DFT results

[r²SCAN0] layered antiperovskite Li7O2Br3: calculated band gap = 7.3 eV
[HSEsol] monoclinic Y2CaSe4 [P2/m]: calculated band gap = 1.9 eV
[HSE06] KSbSe3 [P-1]: calculated band gap = 1.6 eV
[HSE06] CsCdI3 [Cmmm]: calculated band gap = 3.9 eV
[r²SCAN+rVV10] orthorhombic InEuBS4 [Ama2]: calculated band gap = 0.3 eV
[PBE] rhombohedral BaCeO3 (barium cerate) [R-3]: calculated band gap = 2.3 eV [experiment: BaCeO3 (perovskite, Pnma): band gap 3.2 eV]
[HSE06] cubic TaLi3Te4 [P-43m]: calculated band gap = 2.5 eV
[r²SCAN+U+rVV10] RbNiWCl6 [Pmc21]: calculated band gap = 2.8 eV
[PBE0] cubic rubidium cadmium fluoride [Pm-3m]: calculated band gap = 6.0 eV
[r²SCAN+U] FeSi(PO4)2 [C2/m]: calculated band gap = 3.7 eV
[r2SCAN] monoclinic Na2SiSe3 [Cc]: calculated band gap = 2.9 eV
[HSE06] tetragonal BiPbO2Cl [I4mm]: calculated band gap = 2.8 eV [experiment: BiPbO2Cl (alloy, I4/mmm): band gap 2.55 eV (optical absorption edge)]
[HSE06] monoclinic Hf2PbO5 [C2/m]: calculated band gap = 3.6 eV
[HSE06] hexagonal MoSi2N4 [P6_3/mmc]: calculated band gap = 2.3 eV [experiment: MoSi2N4 (P-6m2): band gap 1.94 eV (film, 2D layer grown by CVD)]
[HSE06] KAu3S2 [R-3m]: calculated band gap = 3.8 eV
[r²SCAN+rVV10] tetragonal PbEuSr2O [P4/mmm]: calculated band gap = 0.0 eV